formula & symmetry & system & functional & remark & result & observed \\
\hline
WCo5 & P-62m & V substituting for W, 1 in 6 & MACE-MPA-0 (machine-learned potential) & - & energy of substitution -0.4 eV & - \\
CV2 & P-3m1 & Y substituting for V, 1 in 18 & r2SCAN meta-GGA & - & energy of substitution 3.0 eV & - \\
(11-20)-oriented Cu$_3$Ni surface & P-6m2 & film thickness 3.7 Å & DFT-LDA & - & vacuum work function 4.6 eV & - \\
AgPt$_2$ & P3 & neutral Ag vacancy defect (next to 5 Ag and 7 Pt), calculated in a cell of 36 atoms & DFT (PBEsol) & - & DOS near E$_F$ (about ±0.4 eV) 0.886 states/eV per atom & - \\
VSi2O6 & C2/c & (001) surface, 7.5 Å film & HSE06 hybrid DFT & doubtful: the run may have ended in a false, metastable or unconverged electronic or spin state & DOS near E$_F$ (about ±0.2 eV) 0.132 states/eV per atom; degree of spin polarisation around E$_F$ 100 % & - \\
(010)-oriented SnAg$_2$Se$_2$Te surface & Cmc2$_1$ & film thickness 11.3 Å & HISS & - & computed E$_g$^dir 1.743 eV & - \\
In$_7$N$_3$P$_3$As & Cm & Si dopant on an In site (site 1 of 7), with 7.14% silicon & OFR2 & - & DOS near E$_F$ (about ±0.4 eV) 0.114 states/eV per atom & - \\
iron vanadate-IV & - & - & PBEsol+U & not the ground state & total magnetic moment per atom 0.8 Bohr magnetons per atom & - \\
In$_7$Pt$_3$ & Im-3m & Cu dopant on an In site (4-fold site), 1 in every 28 substituted & HSEsol & - & DOS near E$_F$ (about ±0.4 eV) 0.225 states/eV per atom & - \\
(11-20)-oriented In$_3$Sc$_2$N$_5$ surface & R3m & film thickness 3.5 Å & HSE06 hybrid DFT & - & computed E$_g$^dir 2.252 eV & - \\
Ir4Cu & I4/m & - & DFT-LDA & - & DOS near E$_F$ (about ±0.2 eV) 0.877 states/eV per atom & - \\
In$_6$P$_5$Sb & P3m1 & - & M06-2X & - & computed largest spacing between adjacent energy levels near the Fermi level 2.336 eV; computed E$_{gap}$ (HOMO-LUMO) 2.336 eV & In6P5Sb (alloy, F-43m): band gap 1.03 eV (film, 10 K, fit to optical absorption spectrum) \\
Np$_4$AsP$_3$ & Im-3m & - & DFT (PBEsol) & - & mean atomic volume 19 Å³/atom & - \\
Al$_5$RhY & P4/mmm & neutral Al-on-Y antisite, calculated in a cell of 56 atoms & HSE12 & - & DOS near E$_F$ (about ±0.4 eV) 0.225 states/eV per atom & - \\
PdCu$_2$Pt$_3$Rh$_3$Ti$_3$ & P-1 & - & HSE06 hybrid DFT & - & computed energy gap 0.0 eV & - \\
InSiTe3 & P-31m & Fe substituting for In, 1 in 6 & DFT-LDA & doubtful: it includes the strain energy of another functional's geometry & energy of substitution 1.8 eV & - \\
AsAgSe$_2$ & R-3m & - & DFT (PBEsol) & - & computed energy gap 0.0 eV & AsAgSe2 (rocksalt (B1), Fm-3m): band gap 0.9 eV \\
(010)-oriented Ga$_5$Co$_2$Ba surface & Immm & film thickness 6.9 Å & DFT (PBEsol) & - & vacuum work function 3.9 eV & - \\
Al$_2$Rh$_2$Ca & P4/nmm & - & r2SCAN meta-GGA & - & length of lattice vector a 4.280 Å; lattice constant c 9.828 Å; density 5.532 g/cm³; average nearest-neighbor distance 2.601 Å; minimum distance between any two atoms 2.440 Å & - \\
(110)-oriented In$_2$AuPd surface & P4/mmm & film thickness 7.0 Å & r2SCAN meta-GGA & - & vacuum work function 4.5 eV & - \\
Mn$_2$YbGe$_2$ & I4/mmm & neutral Yb vacancy defect, 25-atom host supercell, chemical potentials taken from the elemental phases & r2SCAN meta-GGA & doubtful: it includes the strain energy of another functional's geometry & ΔE$_f$ 3.7 eV & - \\
(100)-oriented CuFrO surface & Cmcm & film thickness 9.1 Å & r2SCAN meta-GGA & - & computed energy gap 0.7 eV & - \\
SrAuCuGe2 & I-4m2 & (100) surface, 10.9 Å film & r2SCAN meta-GGA & doubtful & DOS near E$_F$ (about ±0.2 eV) 0.456 states/eV per atom & - \\
Te$_2$As$_2$S & P-1 & isolated sheet, 1-layer slab & r2SCAN+D3(BJ)-ATM & - & E$_{vac}$ − E$_{CBM}$ 4.8 eV & - \\
In$_2$Cu$_5$Ni & P4/mmm & neutral O at an interstitial site, 32-atom host supercell, chemical potentials taken from the elemental phases & BEEF-vdW & doubtful: it includes the strain energy of another functional's geometry & ΔE$_f$ 0.1 eV & - \\
AgBaSbSe$_3$ & P2$_1$/m & - & optB88-vdW & doubtful: it includes the strain energy of another functional's geometry & formation energy -0.9 eV per atom & - \\
Bi$_2$MgF$_{12}$ & P-1 & - & rVV10 & - & lowest Γ-point phonon frequency excluding acoustic modes (imaginary reported as negative) 62.86 cm^-1 & - \\
Y2BiSbO6 & R3 & - & r2SCAN meta-GGA & doubtful & average nearest-neighbor distance 2.089 Å; lattice constant c 15.68 Å; average nearest-neighbor distance around Bi (CN = 6) 2.608 Å; average nearest-neighbor distance around Sb (CN = 6) 2.564 Å & - \\
Cd2V2O7 & C2/m & - & DFT (PBEsol) & - & average ε$_∞$ 4.765; mean long-wavelength refractive index 2.183 & - \\
TaLaBa$_2$O$_6$ & C2/m & vanadium dopant on a Ta site, 1 in every 4 substituted & HSE06 hybrid DFT & - & computed largest spacing between adjacent energy levels near the Fermi level 3.527 eV; computed E$_{gap}$ (HOMO-LUMO) 3.527 eV & - \\
(100)-oriented Cu$_2$CsCl$_2$I surface & P2$_1$/m & film thickness 14.1 Å & r2SCAN meta-GGA & - & computed energy gap 2.5 eV & - \\
CuAl3 & R-3m & (11-20) surface, 7.0 Å film & optB86b-vdW & - & vacuum work function 4.3 eV & - \\